Calculated properties

Formula & Symmetry & Theory & Mean atomic volume [Å3/atom] & measured \\
\hline
ordered In$_{0.5}$Ga$_{0.5}$Te & No. 186 & PBE+D3(BJ) & 33 & - \\
Au3Cd & Fm-3m & PET-OMAD-S (machine-learned potential) & 18 & Au3Cd (P4/mmm): volume = 17.46 Å³/atom (diffraction) \\